ordered Ge0.75Si0.25 (P3m1); PBE+D3(BJ); V/N 22.3 Å3/atom
MnP-type platinum monosilicide; rev-vdW-DF2; V/N 15.3 Å3/atom; vs measured: volume 14.95 Å³/atom (diffraction)
CsCl-type LaMg; DFT-PBEsol; V/N 29.9 Å3/atom; vs measured: volume 31.29 Å³/atom (diffraction)
zinc-blende GaP (F-43m); PBE+D3(BJ); V/N 20.5 Å3/atom; vs measured: volume 20.24 Å³/atom (diffraction)
ZnCs4Cl6 (Im-3m), -1.5% strain applied along the [001] axis; DFT-PBEsol; V/N 39.8 Å3/atom
W2MoS3Se3 (Cm), -1.6% biaxial strain in the (001) plane; PBE+D3(BJ); V/N 18.1 Å3/atom
alpha-trisilicon tetranitride, (0001) biaxial strain, ε = -2.4%; r²SCAN+D3(BJ)-ATM; V/N 10.0 Å3/atom; vs measured: unstrained Si3N4 (P31c): volume 10.49 Å³/atom (diffraction)
In9Ni2K (P6/mmm), (11-20) biaxial strain, ε = +2%; DFT-PBEsol; V/N 24.1 Å3/atom; vs measured: unstrained In9Ni2K (P6/mmm): volume 23.64 Å³/atom (293 K, diffraction)
GeTe (germanium(II) telluride) (P6_3/mmc); PET-OMAD-S (machine-learned potential); V/N 26.2 Å3/atom; vs measured: GeTe (Fm-3m): volume 27.27 Å³/atom (diffraction)
B3NPAs (Cm); GFN1-xTB (tight binding); V/N 10.4 Å3/atom
ordered Mg0.5Zn0.5Al2O4 (F-43m), (001) biaxial strain, ε = +1.2%; PET-OMAD-S (machine-learned potential); V/N 9.6 Å3/atom
Sc2TaNbO8 (I-4), -1% biaxial strain in the (001) plane; MACE-MPA-0+D3(BJ) (machine-learned potential); V/N 10.9 Å3/atom